DFT results

At the SevenNet-0 (machine-learned potential) level, CaAuAs (P63/mmc) shows a heat of formation of -0.9 eV/atom.
According to MACE-MPA-0 (machine-learned potential), ordered Ta0.5Nb0.5N (Amm2) has an energy relative to the ordered Pmma structure of 5.587 meV per atom.
At the rev-vdW-DF2 level, WTiS2Se2 (P3m1) shows a mean density of states in a window of roughly ±0.2 eV centred on EF of 0.324 states/eV per atom.
At the rev-vdW-DF2 level, Ta2Ti2CN (Pm) shows a mean density of states in a window of roughly ±0.2 eV centred on EF of 0.499 states/eV per atom.
At the LDA level, CdAlS2F (P4/mmm) shows a heat of formation of -1.5 eV/atom.
According to PBEsol, Zr2Ti2VN5 (R-3m) (+0.8% biaxial strain in the (0001) plane) has a mean density of states in a window of roughly ±0.2 eV centred on EF of 0.486 states/eV per atom, a total energy per atom referenced to zero strain of 1.847 meV per atom and an average of the two in-plane principal stresses (tension taken as positive) of 3.663 GPa.
According to PBEsol, CaCu2Si2 (I4/mmm) (at 2 GPa) has a volume per atom of 16 Å^3/atom. When CaCu2Si2 (I4/mmm) at ambient pressure is measured, the volume is 16.32 Å³/atom (diffraction).
At the PBE level, HfRhGe (P-62m) (-1% uniaxial strain along [0001]) shows a volume per atom of 17 Å^3/atom.
At the PBEsol level, 2H-Si0.5Ge0.5 (-2.4% biaxial strain in the (11-20) plane) shows a lowest ω_opt(Γ) (< 0 if imaginary) of 54.15 1/cm.
According to AM05, zinc-blende tantalum monocarbide has a mean density of states in a window of roughly ±0.2 eV centred on EF of 0.358 states/eV per atom and a Fermi-surface average of vF of 6.979 10⁵ m/s.
According to PBEsol, Sr3Pb3Nb4S16 (C2/m) (remark: doubtful) has an orientationally averaged effective hole mass (harmonic average) of 2.060 mₑ.
According to PBEsol, TiTaCo2Si2 (Pmn2_1) (+1.5% uniaxial strain along [001]) has a unit-cell parameter a of 3.617 angstrom, a unit cell dimension b of 6.096 angstrom, a cell parameter along the c axis of 7.001 angstrom, a ρ of 8.668 g/cc, an average nearest-neighbor distance of 2.373 angstrom and a minimum first-shell coordination distance d_min of Ti of 2.580 angstrom.